First-principles data

| Crystal | Space group | System | Functional | Remark | Result | expt. |
|---|---|---|---|---|---|---|
| MoSe4W | Pmmn | - | HSEsol | - | calculated band gap E_g 1.26 eV | Mo0.5W0.5Se2 (monolayer, P63/mmc): optical gap 1.57 eV (monolayer, 300 K, photoluminescence) |
| Al4AsSb3 | R3m | (11-20) slab, 4.3 Å slab | r2SCAN | - | average distance from each atom to its closest neighbor 2.530 Å; separation of the film's two opposite outermost atomic planes 2.824 Å; minimum interatomic distance 2.388 Å | - |
| HfZrSi2O8 | I-4m2 | neutral Si vacancy (site 1 of 2), 36-atom cell, from the pure elements | LDA | doubtful: it includes the strain energy of another functional's geometry | E_f 15.66 eV | - |
| Mg3O5Zn2 | Immm | (001) slab, 7.5 Å slab | PBEsol+D3(BJ) | - | calculated minimum vertical band gap 0.907 eV | - |
| InGa3As4 | P-43m | - | GFN1-xTB (tight binding) | - | atomic volume 24.3 Å³/atom | - |
| germanium (Ge) | P-3m1 | neutral lattice vacancy (VGe), (0001)-oriented, in-plane biaxial strain of +1.5%, supercell size 36 atoms | PBE | - | M_tot per cell 0.000 μ_B; largest single-site spin moment (m_max) 0.000 μ_B | - |
| aluminium nitride (AlN) | - | atomically thin sheet | PBE | - | ionization energy 5.32 eV | - |
| As3RbZn4 | P4/mmm | neutral missing As atom (VAs) (4-fold site), 32-atom supercell, elemental reference states | PBEsol | - | E_f 1.89 eV | - |